| formula | symmetry | system | functional | remark | result | expt. |
|---|---|---|---|---|---|---|
| Y<sub>3</sub>CuAl<sub>5</sub>(10-10) slab | P-62m | film 12.0 angstroms in thickness | r2SCAN+D3(BJ)-ATM | - | work function 3.4 eV | - |
| ScPdP(001) slab | Pnma | film 3.7 angstroms in thickness | HISS | - | theoretical smallest direct gap 0.485 eV | - |
| KInO<sub>2</sub> | R-3m | silicon dopant on an indium site, on 1 of 7 sublattice sites | HSE06 | doubtful: it includes the strain energy of another functional's geometry | substitution energy -0.1 eV | - |
| ZrSiO4 | I41/amd | - | TASK | - | theoretical widest gap near the Fermi level 5.994 eV; theoretical gap between filled and empty levels 5.994 eV | band gap = 7.1 eV (estimate from synchrotron-excited luminescence spectra) |
| Pb<sub>2</sub>HgO<sub>2</sub>Cl<sub>2</sub> | C2/m | two-dimensional crystal, 2-layer slab | LDA | - | ionization potential 6.0 eV | - |
| InAl<sub>2</sub>Sb<sub>3</sub> | Cc | lead dopant on an indium site, on 1 of 6 sublattice sites | r2SCAN | - | lattice constant a 7.733 Å; lattice constant b 13.44 Å; lattice constant c 7.718 Å; mean distance from the doped site to its 4 nearest neighbours 2.968 Å; change in volume per atom 1.054 % | - |
| IrCo<sub>4</sub>Al<sub>5</sub>(101) slab | P4/mmm | film 11.2 angstroms in thickness | BEEF-vdW | - | theoretical band gap 0.0 eV | - |
| ordered Hf<sub>0.5</sub>Ti<sub>0.5</sub>PtSe<sub>4</sub> | - | aluminum dopant on a platinum site (site 1 of 2) in a sheet, on 1 of 4 sublattice sites | HSE06 | doubtful | work function 5.9 eV | - |